Calculated properties

Q: What does HSE06@PBE give for a two-dimensional (2D) nanosheet of ordered In₀.₅Ga₀.₅Se (uniaxial ε = +1.6% along the shortest lattice translation)?
A: The calculated band gap is 2.36 eV.

Q: What does HSE06@PBE give for MgCdZn2Te4 in P3m1?
A: The calculated band gap is 1.77 eV.

Q: What does revPBE give for TaPbSe₂ in P-6m2, no. 187?
A: The calculated band gap is 0.00 eV.
In the lab, it shows a band gap of 0 eV (a metal, no gap).

Task: estimate the PBEsol result for GaAlO₃ in Cm, no. 8 (uniaxial [001] strain of +3%, laterally clamped).
Answer: calculated band gap 2.83 eV
When GaAlO3 (alloy, R-3c) is measured, the band gap is 6.45 eV (film, XPS energy-loss onset).

Q: What does PBEsol give for TaNbO₅ in Pmn2₁, no. 31 (under biaxial strain of +1.5% in the (001) plane)?
A: The calculated band gap is 1.97 eV.

Q: What does LDA (VWN) give for 1T-platinum diselenide in P-3m1, no. 164?
A: The calculated band gap is 0.00 eV.
Experiment gives PtSe2 (1T, P-3m1) a band gap of 0.62 eV (film, bilayer, scanning tunneling spectroscopy).

Q: What does WC give for half-Heusler ScNiSb in F-43m, no. 216?
A: The calculated band gap is 0.26 eV.
Experiment gives it a band gap of 0.38 eV (Arrhenius fit of resistivity).

Task: estimate the r²SCAN+D3(BJ) result for ordered GaP₀.₅As₀.₅ in P3m1, no. 156 (under biaxial strain of -2% in the (10-10) plane).
Answer: calculated band gap 1.09 eV
In experiments on unstrained GaP0.5As0.5 (alloy, F-43m), the band gap is 2.0 eV (300 K).

Q: What does rev-vdW-DF2 give for a sheet of Hf2TiS6?
A: The calculated band gap is 0.55 eV.

Task: estimate the r2SCAN result for silicon (at 3 gigapascals).
Answer: calculated band gap 0.75 eV
Experimentally, Si (diamond, Fd-3m) at ambient pressure has a band gap of 1.14 eV.

Task: estimate the MS2 result for YCu2InO4 in C2/m.
Answer: calculated band gap 1.20 eV

Q: What does GW (G0W0 from PBE) give for In2GaAlP4 in P-4m2 (-1% biaxial strain in the (001) plane)?
A: The calculated band gap is 2.01 eV.
When unstrained Al0.25Ga0.25In0.5P (alloy, F-43m) is measured, the band gap is 2.25 eV (disordered alloy, at direct-indirect crossover composition).